Calculations on Ga6As5Sb (space group P3m1) with r2SCAN yield a VRH shear modulus G of 43.34 GPa, a Hill Young's modulus E_H of 107.0 GPa, a stiffness matrix element C11 of 131.1 GPa, a stiffness matrix element C12 of 40.29 GPa, a stiffness matrix element C13 of 29.70 GPa and a stiffness matrix element C33 of 141.2 GPa.

Calculations on TaPd (space group P4/nmm) ((001) biaxial strain, ε = +1.5%) with OFR2 yield a density of states N(E) averaged over approximately E_F ± 0.2 eV of 0.552 states/eV per atom, an average Fermi velocity of 4.411 10⁵ m/s, a strain energy of 6.955 meV/atom and a mean in-plane stress (negative in compression) of 4.667 GPa.

With PBEsol, we obtain for La2TiGeO7 (space group Cmc2_1) ([001]–[100] shear strain: +4.5%) (remark: doubtful) a harmonic mean of the directional hole effective masses of 2.843 m_e.

With PBEsol+DMFT, we obtain for BaMgNi5P2 (space group P4/mmm) (uniaxially strained by -0.5% along [110]) a largest long-lived d-shell local moment in the paramagnetic state of 0.099 μB, a maximum instantaneous local moment of a d shell of 0.973 μB and a quasi-particle mass in units of the bare band mass of 1.372.

Calculations on Sr2Pd3ZnGe4 (space group P-4m2) (uniaxial ε_[001] = +1%, ε_⊥ = 0) with r2SCAN yield a density of states N(E) averaged over approximately E_F ± 0.2 eV of 0.431 states/eV per atom, a strain energy of 0.831 meV/atom and a σ (uniaxial, tension positive) of 1.216 GPa.

Calculations on C8H6S2 (space group P2_1/c) (uniaxially strained by +0.75% along [001]) with HLE17 yield a harmonic mean of the directional hole effective masses of 7.107 m_e.

Calculations on Hf3Sn2O10 (space group R-3m) with r2SCAN yield a formation enthalpy of -2.95 eV per atom.

Calculations on Li2SrAsP (space group I4mm) with PET-MAD-S 1.6 (machine-learned potential) yield a VRH shear modulus G of 43.25 GPa, a Hill Young's modulus E_H of 98.77 GPa, a stiffness matrix element C11 of 118.2 GPa, a stiffness matrix element C12 of 13.67 GPa, a stiffness matrix element C13 of 14.86 GPa and a stiffness matrix element C33 of 92.73 GPa.

With r²SCAN+rVV10, we obtain for SnSe (tin(II) selenide) (space group P6_3mc) a mean atomic volume of 28.8 Å^3/atom. As measured, SnSe (Fm-3m) has a volume of 27.27 Å³/atom (diffraction).

With HSE06, we obtain for Mo3Ir2Cu3 (space group R32) a density of states N(E) averaged over approximately E_F ± 0.2 eV of 0.541 states/eV per atom.

Calculations on Lu5SbBi4 (space group I4/m) with MACE-MPA-0 (machine-learned potential) yield a bulk modulus K of 56 GPa.

With PBEsol, we obtain for MoAs2 (space group Cmc21) (at 12 GPa) a density of states N(E) averaged over approximately E_F ± 0.2 eV of 0.179 states/eV per atom.

Calculations on Mn2CoMg (space group F-43m) with PBEsol (remark: not the ground state) yield a mean atomic volume of 13.0 Å^3/atom.

Calculations on TiNbMoCu (space group Pmmm) ((001) biaxial strain, ε = +1%) with PBEsol yield a mean atomic volume of 15.3 Å^3/atom.

Calculations on VIrCoSn (space group F-43m) with PBEsol yield a magnetic moment per atom of 0.74 μB/atom.

Calculations on Zr3Se2Te4 (space group P-3m1) ((0001) biaxial strain, ε = -0.75%) with HSE06+D3(BJ) yield a mean atomic volume of 26.1 Å^3/atom.

With SOGGA, we obtain for Pd9CuSn2 (space group P4/mmm) (+1% uniaxial strain along [110]) a density of states N(E) averaged over approximately E_F ± 0.4 eV of 0.825 states/eV per atom.

Calculations on MoPd8 (space group I4/mmm) ((001) biaxial strain, ε = -1.5%) with r2SCAN yield a mean atomic volume of 14.7 Å^3/atom.

Calculations on Cd4ZnO5 (space group R3m) (pressure: 4 GPa) with r2SCAN (remark: doubtful: the gap is so narrow that the bands may be crossed or inverted) yield a calculated minimum direct band gap of 0.082 eV. When Cd0.8Zn0.2O (alloy, Fm-3m) is measured, the optical gap is 2.52 eV (film, Optical gap).

Calculations on SiC7 (space group Cm) with HSE06 yield a calculated E_gap of 2.79 eV.

Calculations on Ca2V3O8 (space group C2/m) ((001)-plane biaxial strain: +1.5%, cell clamped out of plane) with PBEsol yield a density of states N(E) averaged over approximately E_F ± 0.4 eV of 0.499 states/eV per atom, a spin polarization around the Fermi energy of 73.09 %, a largest atomic spin magnetic moment of 0.837 μB, a strain energy of 6.041 meV/atom and a mean in-plane stress (negative in compression) of 3.598 GPa.

Calculations on Rb2PuO2Cl4 (space group C2/m) (+2.4% biaxial strain in the (001) plane) with CHGNet 0.3.0 (machine-learned potential) yield a mean atomic volume of 30.1 Å^3/atom. In experiments on unstrained Rb2PuO2Cl4 (C2/m), the volume is 26.12 Å³/atom (100 K, diffraction).

Calculations on NaIn4I5 (space group R-3m) (+1.2% biaxial strain in the (0001) plane) with r2SCAN yield a mean atomic volume of 41.1 Å^3/atom.

With PBEsol, we obtain for HgGaSbSe (space group R3m) a softest optical mode frequency at q = 0 (negative if unstable) of 28.53 cm-1.